Calculated properties

DFT (r2SCAN) predicts that Ba₄Ir₃O₁₀ [Cmce, #64] has a rms displacement at 298 K (O, a) of 0.104 Å, a rms displacement at 298 K (O, b) of 0.098 Å and a rms displacement at 298 K (O, c) of 0.103 Å.

DFT (r2SCAN) predicts that gamma-manganese sulfide (300 K) has a frequency below which heat is carried in 100 nm grains (50%) of 65 cm-1 and a frequency below which heat is carried in 100 nm grains (90%) of 123 cm-1.

When Ba2Y3Si2O8F5 (Pba2) is measured, the volume is 14.42 Å³/atom (293 K, diffraction). DFT (r2SCAN) predicts that Ba2Y3Si2O8F5 [Pba2] has a volume of 14 Å³/atom.

hybrid DFT (HSE06) predicts that hole-type charge carriers in NdRh₃C [Pm3̄m, #221] has a Seebeck coefficient at 300 K (doping 1e+18 per cm³) of -5 μV/K, a Seebeck coefficient at 300 K (doping 1e+19 per cm³) of -5 μV/K, a Seebeck coefficient at 300 K (doping 1e+20 per cm³) of -5 μV/K and a Seebeck coefficient at 300 K (doping 1e+21 per cm³) of 0 μV/K.